PET-OMAD-S (machine-learned potential) gives Ta₂WGe₂ (P4/mbm) (+3% (001) biaxial strain) an E_strained − E_unstrained of 22.65 meV per atom and a ⟨σ_∥⟩ (tension positive) of 7.158 GPa. PET-OMat-S (machine-learned potential) predicts that Pb3CdSSe3 (P4mm) (+1% biaxial strain in the (001) plane) has a volume per atom of 28 Å³ per atom. DFT (PBEsol) predicts that CsIO₃ (R3m) (-1.6% (0001) biaxial strain) (remark: doubtful: two programs disagree under PBEsol) has a CBM effective mass of 0.48 mₑ. DFT (r2SCAN) gives Mg₃PN₃ (P6₃/mmc) (external pressure of 4.5 GPa) a cell length a of 3.467 Å, a c-axis length of 16.73 Å, a volumetric mass density of 2.783 g cm⁻³, an average nearest-neighbor distance ⟨d_NN⟩ of 1.847 Å, a minimum first-shell coordination distance d_min of N of 1.623 Å and a longest N–X distance (X = first-shell neighbor) of 2.028 Å. evGW@r²SCAN gives spinel CdAl₂O₄ (external pressure of 4 GPa) a calculated smallest direct gap of 5.820 eV. MACE-MPA-0 (machine-learned potential) gives W2PtAl3 (R-3m) (remark: without LO-TO splitting) a highest phonon wavenumber at q = 0 (without LO–TO splitting) of 396 cm^-1. EAM (force field) gives TaAl3 (Fm-3m) a volume per atom of 18 Å³ per atom. As measured, TaAl3 (I4/mmm) has a volume of 15.75 Å³/atom (293 K, diffraction). DFT (r2SCAN) predicts that Zr₁₀Cu₄InGa (Cmmm) has a D(E) averaged from about 0.4 eV below to about 0.4 eV above E_F of 0.834 states/eV per atom. rVV10 predicts that C10H4Br4N2 (Cc) (at 4 GPa) has a lowest ω_opt(Γ) (< 0 if imaginary) of 47.37 cm^-1. DFT (r2SCAN) predicts that Nb₅CN₄ (R-3m) has a cell length a of 3.137 Å, a c-axis length of 38.27 Å, a volumetric mass density of 8.136 g cm⁻³, an average nearest-neighbor distance ⟨d_NN⟩ of 2.196 Å, a minimum first-shell coordination distance d_min of Nb of 2.177 Å and a longest Nb–X distance (X = first-shell neighbor) of 2.283 Å. HSE06+D3 predicts that Hf₄SnS₇Se₃ (P3m1) (+2.4% [11-20] uniaxial strain) has a calculated smallest direct gap of 2.048 eV, an E_strained − E_unstrained of 5.158 meV per atom and a stress along the uniaxial loading direction (positive for tension) of 2.930 GPa. SevenNet-l3i5 (machine-learned potential) predicts that SnS₂ (Fd-3m) has a volume per atom of 24 Å³ per atom. DFT (LDA) predicts that stibnite Sb₂S₃ (Pnma) ([001]–[010] shear strain: +0.75%) has a hole effective mass (harmonic mean over directions) of 0.990 mₑ. HSE06+D3 predicts that CSe2 (Pnma) has a calculated smallest direct gap of 3.434 eV and a hole effective mass (harmonic mean over directions) of 1.585 mₑ. DFT (PBEsol) gives Hf₅Pd₃ (P4/mmm) a D(E) averaged from about 0.2 eV below to about 0.2 eV above E_F of 0.808 states/eV per atom. DFT (r2SCAN) gives LaCuIn (P6₃/mmc) (remark: doubtful: the cell's symmetry or starting geometry may have kept it from a lower structure) a volumetric mass density of 7.091 g cm⁻³, an average nearest-neighbor distance ⟨d_NN⟩ of 2.925 Å, a cell length a of 4.709 Å, a c-axis length of 7.737 Å and an average of the 10 shortest interatomic distances from the Cu site of 3.205 Å.